formula; symmetry; system; functional; remark; result; lab value
cubic ruthenium metal (Ru); No. 225; -; GFN1-xTB (tight binding); -; mean atomic volume 14 Å³ per atom; Ru (P63/mmc): volume = 13.57 Å³/atom (diffraction)
rhombohedral In3Se4; No. 166; -3.6% [1-100] uniaxial strain; HSE06+D3(BJ); -; "average DOS within approximately ±0.2 eV of the Fermi level 0.149 states/eV per atom; elastic strain energy 7.993 meV per atom; tension-positive uniaxial stress -3.043 GPa"; -
tetragonal Na2Y2SbCl5; No. 139; at 1 gigapascals; rev-vdW-DF2; doubtful: the gap is so narrow that the bands may be crossed or inverted; calculated band gap Eg 0.1 eV; -
CoPt5Cu4; P4/mmm; -; EAM (force field); -; "Hill-averaged shear modulus GH 55.06 GPa; E_Hill 151.4 GPa; elastic stiffness constant C11 293.2 GPa; elastic stiffness constant C12 139.1 GPa; elastic stiffness constant C13 181.8 GPa; elastic stiffness constant C33 223.7 GPa"; -